DFT (r2SCAN) run on SrCrU2N5 (space group Immm, orthorhombic) finished: net spin moment = 0.00 μB/atom
r²SCAN+rVV10 run on CsAgSe (space group Cmcm) finished: Cs 5p orbital occupancy per atom = 6.0, centre of gravity of the occupied Cs 5p states with respect to the top of the valence band = -8.35 eV, Ag 4d orbital occupancy per atom = 9.8, centre of gravity of the occupied Ag 4d states with respect to the top of the valence band = -3.77 eV, Se 4p orbital occupancy per atom = 5.1, centre of gravity of the occupied Se 4p states with respect to the top of the valence band = -1.47 eV
r²SCAN+rVV10 run on TlAsS2 (space group P2_1/c, monoclinic) finished: volume = 25.8 Å3/atom [experiment: volume = 25.73 Å³/atom (diffraction)]
DFT (r2SCAN) run on Mg6PdZn5 (space group P2/m, monoclinic) finished: Im ε_inter at ħω = 3 eV = 5.6, Im ε_inter at ħω = 5 eV = 2.3
DFT (r2SCAN) run on CsLiMoO4 (space group F-43m, cubic) finished: ΔE_hull = 7 meV per atom, E_coh per atom = 5.07 eV per atom, density = 3.34 g/cc
DFT (r2SCAN) run on Mg3InGa4 (space group Pmma) finished: spectral width of the indefinite-permittivity range = 0.00 eV, mean imaginary dielectric constant ε₂ due to interband transitions at wavelengths of 800 to 2500 nm = 76
DFT (r2SCAN) run on Zr5Au3 (space group P6_3/mcm, hexagonal) finished: site-resolved magnetic moment (Au) = 0.05 μ_B
DFT (r2SCAN) run on La4ScMg5 (space group P4/mmm) finished: avg. Bader charge (La) = 0.61 e, avg. Bader charge (Sc) = 0.80 e, avg. Bader charge (Mg) = -0.65 e
r²SCAN shifted to the HSE06 gap run on PbMnPuO6 (space group P-31c, trigonal) finished: computed onset–gap separation (E_onset − E_gap) = 0.21 eV, photon energy hν at the 10 per micron onset of direct absorption = 2.67 eV, α_dir(589 nm) = 0.00 per μm, maximum theoretical PV efficiency for a 0.5-micrometer-thick absorber (direct absorption only) = 16.7 %
DFT (r2SCAN) run on Rh4PtGa5 (space group P4/mmm, tetragonal) finished: modulus of rigidity = 45.5 GPa, Young's modulus (Y) = 127 GPa, Poisson's coefficient ν = 0.40, density = 11.5 g/cc, bulk modulus = 204 GPa, universal elastic anisotropy (AU) = 2.0
DFT (r2SCAN) run on Sc2Au4ZnGa (space group R-3m, rhombohedral) finished: elastic stiffness constant C11 = 149 GPa, elastic stiffness constant C12 = 112 GPa, elastic stiffness constant C13 = 100 GPa, elastic stiffness constant C33 = 157 GPa, elastic stiffness constant C44 = 12.7 GPa, elastic stiffness constant C14 = -7.4 GPa
DFT (r2SCAN) run on HfZrNb14 (space group Cmmm, orthorhombic) finished: lightness in the CIE L*a*b* color space = 78, CIELAB a* = 3, CIELAB b* (+ yellow, − blue) = 1, chroma (C*ab) = 3
DFT (r2SCAN) run on Mg4Rh2Cu (space group R-3m, rhombohedral) finished: principal EFG component Vzz at the Cu site = 1.02 ×10²¹ V/m², EFG asymmetry (Cu) = 0.00, abs(CQ) for Cu = 5.40 MHz, highest Cu NQR frequency = 2.70 MHz
DFT (r2SCAN) run on KLi6SbO6 (space group R-3m, rhombohedral) finished: DOS effective mass md* of the conduction band = 0.52 mₑ, Nc at 300 K = 9.4e+18 cm⁻³, spacing of the two lowest CBs = 3.29 eV, hole eff. mass = 1.8 mₑ, effective hole mass for density of states calculations = 2.0 mₑ, VB effective density of states at 300 K = 7.1e+19 cm⁻³
r²SCAN+U run on Rb3CeAc2O6 (space group C2/m, monoclinic) finished: electron effective mass = 0.57 mₑ
DFT (r2SCAN) run on LuPd2Sn (space group Fm-3m, cubic) finished: unscreened Drude plasma frequency ħω_p = 4.89 eV, lowest plasmon energy = 13.11 eV, plasmonic quality factor −ε1/ε2 at 633 nm = 0.46, solar absorptance of an opaque sample = 43 %, luminous transmittance T_lum for a 10 nm thin film = 34 %, mean imaginary dielectric constant ε₂ due to interband transitions at wavelengths of 800 to 2500 nm = 23